Simulation summary

r²SCAN+D3 predicts that mohite (SnCu$_{2}$S$_{3}$) has a unit-cell edge length a of 6.605 angstrom, a b-axis lattice constant of 11.434 angstrom, a c-axis length of 6.625 angstrom and a beta of 109.64 degrees. Measurements on SnCu2S3 (Cc) find a = 6.65, b = 11.53, c = 6.66 Å (powder, on the paper's own axes).
PBE+D3 gives NaCl-type YbP a unit-cell edge length a of 5.527 angstrom. In experiments on it, a = 5.554 Å (NaCl type).
SCAN predicts that orthorhombic PbCl$_{2}$ has a unit-cell edge length a of 7.637 angstrom, a b-axis lattice constant of 4.532 angstrom and a c-axis length of 9.152 angstrom. In experiments on it, a = 7.605 Å (compiled crystal data, on the paper's own axes).
HSE gives antifluorite Li$_{2}$S a unit-cell edge length a of 5.675 angstrom. Measurements on it find a = 5.7 Å (fluorite).
SCAN predicts that AlLa (space group Cmcm, no. 63) has a unit-cell edge length a of 9.442 angstrom, a b-axis lattice constant of 7.763 angstrom and a c-axis length of 5.756 angstrom.
GGA-PBE predicts that SbSeI (space group Pnma) has a unit-cell edge length a of 9.070 angstrom, a b-axis lattice constant of 4.182 angstrom and a c-axis length of 11.431 angstrom. When it is measured, a = 8.698, b = 4.127, c = 10.412 Å (diffraction, on the paper's own axes).
PBE+D3 predicts that inverse perovskite BaLiF$_{3}$ has a unit-cell edge length a of 3.997 angstrom. When it is measured, a = 3.992 Å (cubic inverse perovskite, powder, diffraction).
HSE predicts that α-CdSO4 has a unit-cell edge length a of 6.516 angstrom, a b-axis lattice constant of 4.808 angstrom and a c-axis length of 4.836 angstrom. As measured, it has a = 6.558, b = 4.698, c = 4.719 Å (diffraction, on the paper's own axes).
optB86b-vdW predicts that Ni$_{4}$B$_{3}$ (space group Pnma, no. 62) has a unit-cell edge length a of 11.912 angstrom, a b-axis lattice constant of 2.994 angstrom and a c-axis length of 6.550 angstrom. When it is measured, a = 11.954, b = 2.982, c = 6.568 Å (diffraction, on the paper's own axes).
MS2 predicts that Re$_{2}$C (space group P6$_{3}$/mmc, no. 194) has a unit-cell edge length a of 2.832 angstrom and a c-axis length of 9.818 angstrom. Measurements on it find a = 2.842, c = 9.858 Å (powder XRD).
rev-vdW-DF2 predicts that ilmenite BiNaO$_{3}$ has a unit-cell edge length a of 5.642 angstrom and a c-axis length of 15.951 angstrom. When it is measured, a = 5.56, c = 16.02 Å (diffraction).
HSE06+D3 predicts that GaDy$_{4}$SbS$_{9}$ (space group Aea2, no. 41) has a unit-cell edge length a of 13.285 angstrom, a b-axis lattice constant of 13.566 angstrom and a c-axis length of 13.764 angstrom. Measurements on it find a = 13.476, b = 13.81, c = 14.011 Å (293 K, diffraction, on the paper's own axes).
HSEsol gives AuHf$_{2}$ (space group I4/mmm, no. 139) a unit-cell edge length a of 3.207 angstrom and a c-axis length of 11.648 angstrom. Experimentally, it has a = 3.231, c = 11.606 Å (diffraction).
B3LYP predicts that BiPdEr (space group F$\bar{4}$3m, no. 216) has a unit-cell edge length a of 6.735 angstrom. Experimentally, it has a = 6.595 Å (300 K, powder X-ray diffraction).
r²SCAN+rVV10 predicts that orthorhombic Co$_{2}$Si has a unit-cell edge length a of 4.836 angstrom, a b-axis lattice constant of 3.698 angstrom and a c-axis length of 6.951 angstrom. Measurements on it find a = 4.918, b = 3.738, c = 7.109 Å (diffraction, on the paper's own axes).
MS2 predicts that CuLa$_{3}$GeSe$_{7}$ (space group P6$_{3}$, no. 173) has a unit-cell edge length a of 10.724 angstrom and a c-axis length of 6.150 angstrom. In the lab, it shows a = 10.62 Å (hexagonal).